With r2SCAN meta-GGA, we obtain for Si₆₂BP in P4̄3m (no spin) a volume of 19.8 Å³ per atom.
Calculations on Cs₃SbH₂ in Pnma with r2SCAN meta-GGA yield a volume of 37.8 Å³ per atom.
Calculations on SrCaCu(PO₄)₂ in Cm with r2SCAN+U yield a volume of 13.6 Å³ per atom.
Calculations on Ti2Zn2In in Cmmm with r2SCAN meta-GGA yield a volume of 16.5 Å³ per atom.
As measured, PbO2 (P42/mnm) has a volume of 13.88 Å³/atom (diffraction). Calculations on PbO₂ in I4̄2d with r2SCAN meta-GGA yield a volume of 21.0 Å³ per atom.
With r2SCAN+rVV10, we obtain for Ga₄Sn₃O₁₂ in P1̄ a volume of 10.6 Å³ per atom.
In the lab, BiCl3 (Pna21) shows a volume of 27.58 Å³/atom (diffraction). Calculations on BiCl3 in R3m with r2SCAN+rVV10 yield a volume of 28.2 Å³ per atom.
Calculations on CaB₂C₆ in Fmm2 with HSE06 hybrid DFT yield a volume of 11.4 Å³ per atom.
Calculations on Ho₂Co₂GeC in Immm with r2SCAN meta-GGA yield a volume of 16.6 Å³ per atom.
Calculations on ScAl₂CON in R3̄m with r2SCAN meta-GGA yield a volume of 11.1 Å³ per atom.
Calculations on Ti₄CoSb₂ in I4/mcm with r2SCAN meta-GGA yield a volume of 18.4 Å³ per atom.
With GGA-PBEsol, we obtain for RhCu₈ in I4/mmm a volume of 11.6 Å³ per atom.
Calculations on FeTh₂N₃ in Immm with r2SCAN meta-GGA yield a volume of 14.7 Å³ per atom.
With r2SCAN+U, we obtain for CaFe2O4-type NaMn₂O₄ a volume of 10.1 Å³ per atom.
Calculations on CrMoSe₄ in P6̄m2 with r2SCAN+rVV10 yield a volume of 20.6 Å³ per atom.
With r2SCAN meta-GGA, we obtain for BiIrO4 in P21/c a volume of 12.6 Å³ per atom.